Computed values

Crystal, Space group, Case, Theory, Remark, Result, measured
monoclinic W2Mo3S6Se4, Cm, "sheet, 1-layer-thick film", HISS+SOC, -, VBM depth below vacuum 6.0 eV, -
triclinic In5AlP4Sb2, P1, "Sn_In (site 1 of 5), 1/20 substitution", SG4, doubtful: it includes the strain energy of another functional's geometry, substitutional energy 0.4 eV, -
CoNi, Pmmn, -, rMS-RPBEl, -, density of states N(E) averaged over approximately EF ± 0.4 eV 0.844 states/eV per atom; spin polarisation near the Fermi level -65.62 %; largest on-site spin moment 1.883 μB, "CoNi (alloy, Fm-3m): ordered moment 1.8 μB (for Co, neutron diffuse scattering)"
monoclinic Mg3IrZn8, Cm, "Vac_Mg× (next to 1 Ir, 3 Mg and 12 Zn), supercell of 36 atoms", HSE06, -, density of states N(E) averaged over approximately EF ± 0.4 eV 0.164 states/eV per atom, -